Benchmark for CePt2Sn2 (P4/nmm)

### Volume
| source | value | notes |
|---|---|---|
| r²SCAN | 22.51 Å³/atom | calculated |
| GGA-PBE | 22.88 Å³/atom | calculated |
| experiment | 21.79 Å³/atom | diffraction |